Simulation summary

When PtNi3Ge2Si2 (P4mm) (-3% biaxial strain in the (001) plane) is calculated with DFT (PBE), the lattice constant a is 3.210 Å, the lattice constant c is 10.04 Å, the density is 9.190 g/cm³, the mean distance to the nearest neighbour is 2.384 Å, the longest distance from Pt to its first shell of neighbours is 2.842 Å and the strain normal to the (001) plane is 2.576 %.

We ran HSE06@PBE on gamma-SnF2 (P41212) (+4.5% uniaxial strain along [001]) and found that its theoretical band gap is 4.08 eV.

We ran DFT (PBE) on Al4AsN3 (P-43m) and found that its volume is 13.3 Å³ per atom.

We ran SevenNet-l3i5 (machine-learned potential) on AsB2N (P3m1) (remark: doubtful: it relaxed to a cell whose proportions differ from the given one's by over 8%) and found that its formation energy is 0.05 eV per atom.

We ran MACE-MPA-0 (machine-learned potential) on Cu2O (Pn-3m) and found that its formation energy is -0.49 eV per atom. Experiment gives it a formation enthalpy of -169 kJ/mol (298 K).

We ran DFT (PBE) on Rb2Mn5Sb4 (Cmcm) and found that its formation energy is -0.03 eV per atom.

When Pt4Ni2Ge2Si (Amm2) is calculated with DFT (PBE) (remark: doubtful: it includes the strain energy of another functional's geometry), the formation energy is -0.39 eV per atom.

When ordered Sn0.5Si0.5C4 (P1) (ordered, space group P1, 60% unlike pairs) is calculated with DFT (PBEsol), the formation energy is 0.77 eV per atom.

When Hf3ZrS8 (P-4m2) is calculated with vdW-DF-C09, the mean electron effective mass is 0.47 electron masses.

We ran r2SCAN meta-GGA on GaAlP2 (P3m1) (-2% uniaxial strain along [11-20]) and found that its lowest optical phonon at the zone centre (negative if imaginary) is 95.51 cm⁻¹, its mean electronic relative permittivity is 8.305 and its long-wavelength refractive index (mean over directions) is 2.882.

When ordered Li0.8Na0.2F (I4/mmm) (sheared by +2.25% between the [001] and [100] axes) is calculated with mBJ (remark: doubtful), the hole mass (harmonic mean over directions) is 3.362 m_e.

When BiSbTe2 (P3m1) is calculated with DFT (PBE), the theoretical band gap is 0.00 eV.

We ran PET-OMat-S (machine-learned potential) on H8Mg2SnSr (P-3m1) and found that its volume is 16.6 Å³ per atom.

When KLaS4Si (P21/m) (-0.5% uniaxial strain parallel to [100]) is calculated with HSE06@PBE, the theoretical band gap is 3.82 eV.

We ran GLLB-SC on Zn6S5Se (P3m1) (-3% biaxial strain in the (0001) plane) and found that its hole mass (harmonic mean over directions) is 0.446 m_e.

We ran PET-MAD-S 1.6+D3(BJ) (machine-learned potential) on S (P3221) (+3% uniaxial strain parallel to [1-100]) (remark: without LO-TO splitting) and found that its highest zone-center phonon frequency is 460 cm⁻¹. When unstrained S (orthorhombic S8, Fddd) is measured, the highest zone-centre phonon is 470 cm⁻¹ (powder, Raman).

When BiGaO6Sc2 (Cm) is calculated with WC, the theoretical smallest direct gap is 2.390 eV.

When F4NaY (R-3m) (+1.5% [0001] uniaxial strain, lateral dimensions fixed) is calculated with DFT (PBE) (remark: without LO-TO splitting), the highest zone-center phonon frequency is 431 cm⁻¹.

We ran r2SCAN meta-GGA on Mn2AlC2 (Cmmm) and found that its net magnetic moment is 0.85 μB per atom.

We ran DFT (PBEsol) on LaZn (Pm-3m) and found that its density of states within about 0.2 eV of the Fermi level is 1.009 states/eV per atom, its mean Fermi velocity is 4.269 10⁵ m/s, its shear modulus (Hill average) is 26.84 GPa, its Young's modulus (Hill average) is 68.90 GPa, its elastic constant C11 is 73.35 GPa and its elastic constant C12 is 42.94 GPa.

We ran PET-OMat-S (machine-learned potential) on Pt3Zn3Sn2 (Pmm2) and found that its lowest optical phonon at the zone centre (negative if imaginary) is 22.91 cm⁻¹.

When Ag2Co3Cu (P3m1) is calculated with r2SCAN meta-GGA (remark: doubtful: it includes the strain energy of another functional's geometry), the formation energy is 0.27 eV per atom.

When Mg6SSe5 (R3) is calculated with r2SCAN meta-GGA, the density is 3.089 g/cm³, the mean distance to the nearest neighbour is 2.525 Å, the lattice constant a is 7.256 Å, the lattice constant c is 20.25 Å and the mean distance from the Mg site to its 4 nearest neighbours is 2.555 Å.

We ran r2SCAN+D4 on gamma-N4Si3 and found that its lowest optical phonon at the zone centre (negative if imaginary) is 321.2 cm⁻¹ and its mean electronic relative permittivity is 4.886. Measurements on N4Si3 (P63/m) find an electronic permittivity of 4.